Calculated properties

Crystal	Space group	Case	measured	Theory	Remark	Result
(100)-oriented In2Ni2Ca surface	I4/mmm	6.5-Å-thick slab	-	vdW-DF	-	density of states within about 0.2 eV of the Fermi level 0.617 states/eV per atom
GaZnAg	-	(11-20) film, ~9 Å thick, outermost Ag replaced by Cu	-	PBEsol	doubtful	density of states within about 0.2 eV of the Fermi level 0.297 states/eV per atom
Ga2RhMg3	Immm	-	-	r2SCAN+SOC	-	density of states within about 0.2 eV of the Fermi level 0.433 states/eV per atom
(101)-oriented RhFe4Zr5 surface	P4/mmm	9.3-Å-thick slab	-	r2SCAN	-	density of states within about 0.2 eV of the Fermi level 0.762 states/eV per atom; spin polarisation near the Fermi level -14.50 %; largest spin moment on one atom 2.621 μB
(101)-oriented Al3Zr5 surface	I4/mcm	7.2-Å-thick slab	-	r2SCAN	-	density of states within about 0.2 eV of the Fermi level 1.206 states/eV per atom
(100)-oriented NbTiGe surface	I4/mmm	11.2-Å-thick slab	-	LDA	-	density of states within about 0.2 eV of the Fermi level 0.965 states/eV per atom
(11-20)-oriented ScYAsTe surface	R3m	8.0-Å-thick slab	-	r2SCAN+D3(BJ)-ATM	-	density of states within about 0.2 eV of the Fermi level 0.456 states/eV per atom
SnHf3Se6Te2	Cm	sheet, 2L	-	r2SCAN+D3(BJ)	-	density of states within about 0.2 eV of the Fermi level 0.136 states/eV per atom
(11-20)-oriented InTi2N MAX phase surface	-	7.6-Å-thick slab	-	r2SCAN+SOC	-	density of states within about 0.2 eV of the Fermi level 0.607 states/eV per atom
(10-10)-oriented PtMo2C surface	P-3m1	7.5-Å-thick slab	-	r2SCAN+SOC	-	density of states within about 0.2 eV of the Fermi level 0.616 states/eV per atom
(101)-oriented PdW4Ta5 surface	P4/mmm	12.7-Å-thick slab	-	HSE06	-	density of states within about 0.2 eV of the Fermi level 0.591 states/eV per atom
(100)-oriented InPt2U2 surface	P4/mbm	3.8-Å-thick slab	-	PBEsol+SOC	not the ground state	density of states within about 0.2 eV of the Fermi level 2.529 states/eV per atom; largest spin moment on one atom 1.988 μB; largest orbital moment on one atom, in size 2.150 μB
Pt3Cu	P4/mmm	-	-	HISS	-	density of states within about 0.2 eV of the Fermi level 0.896 states/eV per atom; mean Fermi velocity 4.923 10⁵ m/s
AgSb3	R-3m	-	-	rMS-RPBEl	-	density of states within about 0.2 eV of the Fermi level 0.498 states/eV per atom; mean Fermi velocity 10.19 10⁵ m/s
(11-20)-oriented Ni3Co4Ir surface	P3m1	5.1-Å-thick slab	-	HSE12s	doubtful: the cells may be in different spin or electronic states, so their differences needn't come from the stated change	density of states within about 0.2 eV of the Fermi level 0.225 states/eV per atom; spin polarisation near the Fermi level 40.08 %; largest spin moment on one atom 2.421 μB
(100)-oriented CoNd2BaO5 surface	Immm	3.7-Å-thick slab	-	PBEsol+SOC	-	density of states within about 0.2 eV of the Fermi level 1.143 states/eV per atom; largest spin moment on one atom 2.733 μB; largest orbital moment on one atom, in size 1.887 μB
(100)-oriented GaNi2La2 surface	Cmmm	9.8-Å-thick slab	-	r2SCAN	-	density of states within about 0.2 eV of the Fermi level 0.739 states/eV per atom
(100)-oriented Y2Sb surface	P4/nmm	8.8-Å-thick slab	-	r2SCAN	-	density of states within about 0.2 eV of the Fermi level 1.104 states/eV per atom
(11-20)-oriented Ni4LaCaGe2 surface	P-6m2	8.1-Å-thick slab	-	r2SCAN	doubtful	density of states within about 0.2 eV of the Fermi level 0.739 states/eV per atom
AuCu2Zn	-	(100) film, about 8 Å thick, with Ag for the outermost Au	-	PBEsol	doubtful	density of states within about 0.2 eV of the Fermi level 0.306 states/eV per atom
InSrN	-	(100) film, ~10 Å thick, indexed on the ordered crystal's axes, outermost In replaced by Tl	-	HSE06	-	density of states within about 0.2 eV of the Fermi level 0.238 states/eV per atom
(100)-oriented In3Sc2 surface	P4/m	17.7-Å-thick slab	-	LDA	-	density of states within about 0.2 eV of the Fermi level 0.804 states/eV per atom
MnCu2Al Heusler alloy	Fm-3m	-	ordered moment = 3.7 μB (for Mn, 77 K, neutron diffraction)	LDA	-	density of states within about 0.2 eV of the Fermi level 0.320 states/eV per atom; mean Fermi velocity 7.780 10⁵ m/s; spin polarisation near the Fermi level 0.27 %; largest spin moment on one atom 3.651 μB
MgHf2Pt4Zn	R-3m	(10-10) surface, 3.9 Å film	-	r2SCAN	-	density of states within about 0.2 eV of the Fermi level 0.439 states/eV per atom